Task: estimate the r2SCAN meta-GGA result for Ag$_2$Cu$_3$Se$_4$ in P$\bar{4}$3m (remark: doubtful).
Answer: N(E) within ~0.2 eV of E$_F$ 0.736 states/eV per atom

Task: estimate the vdW-DF result for TiVC$_2$ in R$\bar{3}$m ((11$\bar{2}$0) biaxial strain, ε = -2%).
Answer: N(E) within ~0.2 eV of E$_F$ 0.405 states/eV per atom and avg. Fermi velocity v$_F$ 4.125 10⁵ m/s

Q: What does r2SCAN meta-GGA give for PbZnTe$_2$ in R$\bar{3}$m?
A: The N(E) within ~0.2 eV of E$_F$ is 0.130 states/eV per atom.

Task: estimate the DFT-LDA result for MoGeSi in I4mm (+0.8% biaxial strain in the (001) plane) (remark: doubtful: the average over energy may be far from the value at the Fermi level itself, and can even change the other way).
Answer: N(E) within ~0.2 eV of E$_F$ 0.115 states/eV per atom

Task: estimate the DFT-LDA result for BaCdAlSi$_2$ in P3m1.
Answer: N(E) within ~0.2 eV of E$_F$ 0.470 states/eV per atom

Q: What does WC give for Pt$_2$AgZn in Pmmm ((100) biaxial strain, ε$_∥$ = +2%, ε$_⊥$ = 0)?
A: The N(E) within ~0.2 eV of E$_F$ is 0.363 states/eV per atom and the avg. Fermi velocity v$_F$ is 7.675 10⁵ m/s.

Q: What does revPBE give for Mn$_2$PCl in P3m1 (alternating spin-up and spin-down (11$\bar{2}$0) planes)?
A: The N(E) within ~0.2 eV of E$_F$ is 0.637 states/eV per atom and the largest on-site spin moment is 3.399 Bohr magnetons.

Q: What does DFT (PBE) give for ZnAl in R$\bar{3}$m?
A: The N(E) within ~0.2 eV of E$_F$ is 0.339 states/eV per atom, the avg. Fermi velocity v$_F$ is 13.89 10⁵ m/s and the relative energy vs. the Cm polymorph is -3.85 meV/atom.

Task: estimate the DFT-LDA result for mitrofanovite Pt$_3$Te$_4$.
Answer: N(E) within ~0.2 eV of E$_F$ 0.327 states/eV per atom

Task: estimate the r2SCAN+rVV10 result for TiNbN$_2$ in P4/mmm ((001) biaxial strain, ε = -2.4%).
Answer: N(E) within ~0.2 eV of E$_F$ 0.419 states/eV per atom and avg. Fermi velocity v$_F$ 8.168 10⁵ m/s

Task: estimate the r2SCAN meta-GGA result for Ag$_5$CdGe$_2$ in Pmm2.
Answer: N(E) within ~0.2 eV of E$_F$ 0.250 states/eV per atom

Q: What does r2SCAN meta-GGA give for Si5CGe4 in R3m (+2% uniaxial strain along [0001])?
A: The N(E) within ~0.2 eV of E$_F$ is 0.055 states/eV per atom, the ΔE vs. the undeformed cell is 4.856 meV/atom and the axial stress under uniaxial loading (tensile positive) is 4.095 GPa.

Task: estimate the PBE+rVV10L result for Pb$_3$SiGe$_4$ in P3m1 (-0.75% axial strain in the [1$\bar{1}$00] direction).
Answer: N(E) within ~0.2 eV of E$_F$ 0.159 states/eV per atom

Task: estimate the DFT (PBE) result for MoReS$_2$Se$_2$ in P$\bar{6}$m2 ((0001) biaxial strain, ε = +3.6%).
Answer: N(E) within ~0.2 eV of E$_F$ 0.622 states/eV per atom

Q: What does DFT-LDA give for Ge$_2$SbAuTe$_5$ in P3m1 ((0001) biaxial strain, ε = -1%)?
A: The N(E) within ~0.2 eV of E$_F$ is 0.611 states/eV per atom.

Q: What does DFT (PBEsol) give for Mo$_3$Ru$_6$Ni in P3m1 (uniaxially strained by +1.5% along [1$\bar{1}$00], zero transverse strain)?
A: The N(E) within ~0.2 eV of E$_F$ is 1.071 states/eV per atom, the ΔE vs. the undeformed cell is 4.186 meV/atom and the axial stress under uniaxial loading (tensile positive) is 6.458 GPa.

Q: What does DFT (PBEsol) give for AgPbAs in P42/mmc (at 3 GPa) (remark: doubtful)?
A: The N(E) within ~0.2 eV of E$_F$ is 0.271 states/eV per atom.

Task: estimate the MS2 result for ReMoS$_3$Se in P3m1.
Answer: N(E) within ~0.2 eV of E$_F$ 0.403 states/eV per atom

Task: estimate the r2SCAN meta-GGA result for TiBiAl$_2$O$_6$ in R32.
Answer: N(E) within ~0.2 eV of E$_F$ 0.293 states/eV per atom, spin polarization near the Fermi level 100 % and largest on-site spin moment 0.766 Bohr magnetons

Q: What does DFT-LDA give for VAu$_4$ in I4/m ((110) biaxial strain, ε = +1.2%)?
A: The N(E) within ~0.2 eV of E$_F$ is 0.954 states/eV per atom, the spin polarization near the Fermi level is 74.12 %, the largest on-site spin moment is 1.768 Bohr magnetons, the ΔE vs. the undeformed cell is 2.765 meV/atom and the average in-plane stress (σ$_{xx}$ + σ$_{yy}$)/2 (tensile > 0) is 2.199 GPa.
Experiment gives unstrained VAu4 (I4/m) an ordered moment of 1 μB (for V, pulsed-field magnetization).

Task: estimate the RPBE result for a two-dimensional (2D) nanosheet of Pd$_2$SeTe (using the Ni$_2$SeTe cell parameters).
Answer: N(E) within ~0.2 eV of E$_F$ 0.792 states/eV per atom

Q: What does rVV10 give for Ru$_2$RhCo in P2/m (strained +2.25% in shear between [100] and [010])?
A: The N(E) within ~0.2 eV of E$_F$ is 1.319 states/eV per atom, the avg. Fermi velocity v$_F$ is 4.075 10⁵ m/s, the ΔE vs. the undeformed cell is 3.701 meV/atom and the σ$_{shear}$ is 3.912 GPa.

Q: What does r2SCAN+SOC give for a two-dimensional (2D) nanosheet of MoSnS$_2$Se$_2$?
A: The N(E) within ~0.2 eV of E$_F$ is 0.474 states/eV per atom.

Task: estimate the revPBE result for YCo3B2 in P6/mmm (+2% biaxial strain in the (0001) plane).
Answer: N(E) within ~0.2 eV of E$_F$ 0.563 states/eV per atom